r²SCAN gives the (010) surface of Sc3In2Se6 (C2/m) (5.8 Å film) a surface energy of 0.8 J/m².

In experiments on CuFeSb (P4/nmm), the ordered moment is 1.5 μB (for Fe, neutron powder diffraction). LDA gives CuFeSb (R3m) a density of states within about 0.4 eV of the Fermi level of 0.685 states/eV per atom, a spin polarisation near the Fermi level of -14.19 % and a largest spin moment on one atom of 2.384 μB.

BEEF-vdW predicts that the (10-11) surface of RhPt3Pd3 (R-3) (11.4 Å film) has a work function of 5.6 eV.

MACE-MPA-0 (machine-learned potential) gives AgAuHg2S2 (P-1) a bulk modulus of 20 GPa.

GGA-PBEsol predicts that the neutral Y vacancy (next to 2 Pt and 2 Se) in Y₇Pt₂Se₂ (Imm2) (33-atom supercell, elemental reference states) has a formation energy of 2.7 eV.

PET-OMat-S (machine-learned potential) gives Y₄SbP₂Bi (P4/mmm) a volume of 27 Å³ per atom.

HSE06 gives a (101̄1)-oriented Y₃Se₂ surface (R3̄c) (11.3-Å-thick slab) (remark: doubtful: it includes the strain energy of another functional's geometry) a surface energy of 0.8 J/m².

HSE06 predicts that a (1 0 0)-oriented LaIr₂B₂C surface (I4/mmm) (9.6-Å-thick slab) has a calculated band gap of 0.0 eV.

HSE06 gives SrLaAuSTe₂ (Cmcm) a calculated band gap of 1.5 eV.

SCAN gives the neutral O interstitial in Sn₃PtS₄Se₄ (Pm) (24-atom supercell) a calculated widest gap near the Fermi level of 0.810 eV and a calculated gap between filled and empty levels of 0.810 eV.

HSE06 predicts that the neutral H interstitial in WC-type ZrSe (P6̄m2) (Se-rich case, periodic cell with 54 atoms) (remark: doubtful: it includes the strain energy of another functional's geometry) has a formation energy of -0.1 eV.

r²SCAN gives the (010) surface of CaMgAuIn (Cmc21) (5.2 Å film) a work function of 2.9 eV.

r²SCAN predicts that a (1 0 0)-oriented RbAgO₂ surface (C2/c) (13.1-Å-thick slab) has an ionization energy of 5.0 eV.

r²SCAN gives Mo₆CoRh (Pm3̄) a density of states within about 0.4 eV of the Fermi level of 0.968 states/eV per atom, a spin polarisation near the Fermi level of -8.94 %, a shear modulus (Hill average) of 108.1 GPa, a Young's modulus (Hill average) of 285.9 GPa, a largest spin moment on one atom of 1.804 μB and an energy of mixing from Mo3Rh and Mo3Co in the Pm-3n structure of -1.317 meV/atom.

HSE06 predicts that N substituting for O (site 4 of 7) in Mg4Zn3O7 (Imm2) (14.3% N) (remark: doubtful: a hybrid seldom loses a moment, so this one has probably kept a false state from its start) has a calculated widest gap near the Fermi level of 2.706 eV, a calculated gap between filled and empty levels of 0.000 eV, a net spin moment of the cell of 0.000 μB and a largest spin moment on one atom of 0.000 μB.

In experiments on undoped LaPO4 (P21/c), the band gap is 8.7 eV. HSE06 gives the neutral O vacancy (site 3 of 4) in LaPO₄ (P2₁/c) (24-atom supercell) a calculated widest gap near the Fermi level of 5.136 eV and a calculated gap between filled and empty levels of 5.136 eV.

vdW-DF3-opt1 gives the (110) surface of Pd5Ag2 (C2/c) (9.0 Å film) a work function of 5.0 eV.

GGA-PBEsol predicts that Mg2Zn3SSe4 (Cm) has a bulk modulus of 59 GPa.

PET-OMAD-S+D3(BJ) (machine-learned potential) predicts that Re₂STe₃ (P1̄) has a lowest optical phonon at the zone centre (negative if imaginary) of 86.74 cm⁻¹.

When Ba3SnO (Pm-3m) is measured, the volume is 32.34 Å³/atom (diffraction). LDA gives antiperovskite Ba₃SnO a volume of 30 Å³ per atom.

GGA-PBEsol predicts that Fe₅Co₄ (I4/mmm) has a volume of 11 Å³ per atom.

GGA-PBEsol gives Sr₂AuBi (Fm3̄m) a formation energy of -0.8 eV per atom.

TPSS predicts that substitutional Co on the Rh site in V₆RhPt (Pm3̄) (substituted fraction x = 1/4) has a density of states within about 0.4 eV of the Fermi level of 1.154 states/eV per atom.

LDA gives ZnS₂C₂O₆F₆ (R3̄) a hole mass (harmonic mean over directions) of 3.506 m_e.

r²SCAN predicts that VCo₂ (C2/m) (remark: doubtful) has a density of states within about 0.4 eV of the Fermi level of 0.911 states/eV per atom, a spin polarisation near the Fermi level of -27.85 % and a largest spin moment on one atom of 1.527 μB.

GGA-PBEsol gives a (1 0 0)-oriented Mg₂ScCu surface (I4/mmm) (6.7-Å-thick slab) a surface energy of 1.1 J/m².

HISS gives a film, in (112̄0) orientation, of HfAgZn (≈9 Å thick, Ag → Mg substitution at the outermost Ag sites) a calculated band gap of 0.0 eV.

r²SCAN gives a (101̄0)-oriented LaHfAs₂ surface (R3̄m) (9.2-Å-thick slab) a work function of 3.7 eV.

GGA-PBEsol gives the (110) surface of ScCoPdAl (F-43m) (6.5 Å film) a work function of 4.1 eV.

LDA gives AuAg₆In₂ (C2/m) a density of states within about 0.4 eV of the Fermi level of 0.269 states/eV per atom.

evGW0@r²SCAN gives SrMg₅Se₆ (C2/m) a calculated band gap of 3.7 eV.

GGA-PBEsol gives substitutional Pd on the In site in chalcopyrite CuInS₂ (substituted fraction x = 1/8) (remark: doubtful) a substitution energy of 1.4 eV.